Calculated properties

| compound | space group | system | functional | remark | calculated band-gap energy [eV] | measured |
|---|---|---|---|---|---|---|
| CaFe2Al3 | P4/mmm | on the lattice of CaRu2Al3 | r2SCAN meta-GGA | - | 0.00 | - |
| AuCaO2 | #12 | - | r2SCAN+D3(BJ)-ATM | - | 1.56 | - |
| AlGa4P4Sb | R3m | - | r2SCAN-L | - | 0.19 | - |
| CuNiSi2Zr | #119 | - | HSE06 hybrid DFT | - | 0.00 | - |
| ordered Ba0.5Ca0.5CuAg | #164 | - | r2SCAN meta-GGA | - | 0.00 | - |
| Ga4O8Si | #12 | - | DFT (PBEsol) | - | 2.61 | - |
| Ge2SeTe | R3m | +2% biaxial strain in the (0001) plane | LDA+SOC | - | 0.28 | - |
| ordered Cd0.25Zn0.75Se0.5Te0.5 | #156 | - | M06-SX | - | 0.93 | - |
| Ta5Mo3 | Cmmm | - | AM05 | - | 0.00 | - |
| TiSnS4 | P3m1 | -2% biaxial strain in the (0001) plane | HISS | - | 1.38 | - |
| GaMg2Si | #38 | -1.5% uniaxial strain along [100] | HSE06 hybrid DFT | - | 0.00 | - |
| GeIrSiTi | #65 | - | HSE06 hybrid DFT | doubtful: it relaxed to a cell whose proportions differ from the given one's by over 8% | 0.00 | - |
| Cs2H2S | #139 | on the lattice of Rb2H2S | HSE06 hybrid DFT | - | 3.55 | - |
| ordered Rb0.5K0.5LiSe | #99 | - | DD-r2SCANH | - | 4.49 | - |
| ordered Ge0.5Si0.5O2 | #65 | +1.6% biaxial strain in the (010) plane, other dimensions held | MN12-SX | - | 4.75 | - |
| AgK3O2Rb2Te | #25 | +2% biaxial strain in the (100) plane | TASK | - | 3.16 | - |
| Ag2AuCl6Rb3 | #12 | on the lattice of K3Ag2AuCl6 | RS-DDH | - | 7.03 | - |
| HfK2PbTe4 | #10 | at 2 GPa | DFT (PBEsol) | doubtful: the gap is so narrow that the bands may be crossed or inverted | 0.14 | - |
| ordered BaSe0.5Te0.5 | #166 | - | DFT-LDA | - | 1.41 | - |
| Zr4W | I4/m | on the lattice of Ti4W | HSEsol | - | 0.00 | - |
| BrPSr2 | #141 | - | optB88-vdW | - | 1.45 | - |
| Ba2BiSb2 | #71 | - | AM05+U | - | 0.00 | - |
| As4BeGe2Zn | #82 | +1% uniaxial strain along [110] | r2SCAN meta-GGA | - | 0.85 | - |
| Br2CaCl4SbTl | #5 | -1.5% uniaxial strain along [001] | HSE06 hybrid DFT | - | 3.67 | - |
| half-Heusler HfIrAs | F-43m | - | HSE12s | - | 0.42 | - |
| tetragonal S2Si | - | - | RS-DDH | - | 4.53 | - |
| Hg7Se6Te | #160 | at 2 GPa | HSE12 | - | 0.00 | - |
| BCuS2 | #122 | +0.5% uniaxial strain along [110] | HSE06 hybrid DFT | - | 2.76 | BCuS2 (I-42d): optical gap 3.61 eV (at an unstated temperature, by diffuse reflectance, on a powder) |
| C4Nb2TaW | #25 | on the lattice of TaWMo2C4 | HSE06 hybrid DFT | - | 0.00 | - |
| ordered In0.5Ga0.25Al0.25P | #8 | -3.6% biaxial strain in the (100) plane, other dimensions held | AM05 | - | 1.05 | unstrained In0.5Ga0.25Al0.25P (alloy, F-43m): band gap 2.25 eV (disordered alloy, at direct-indirect crossover composition) |
| AlMnPdRu | #216 | - | HSE06 hybrid DFT | not the ground state | 0.00 | - |
| NaNbO3 | R3m | - | HISS | - | 4.48 | NaNbO3 (Pbcm): band gap 3.4 eV (approximate typical value) |